First-principles data

* SiC [P-6m2, No. 187]: PET-OMAD-S (machine-learned potential) (remark: without LO-TO splitting) maximum zone-center phonon frequency (no LO-TO splitting) 916 cm^-1; vs lab value: SiC (3-layer polytype, F-43m): highest zone-centre phonon 795 cm⁻¹ (Raman)
* cubic BAs, P = 10 GPa: revPBE theoretical band-gap energy 1.20 eV; vs lab value: BAs (cubic (zinc blende), F-43m) at ambient pressure: band gap 1.82 eV (single crystal, 300 K, UV-visible absorption)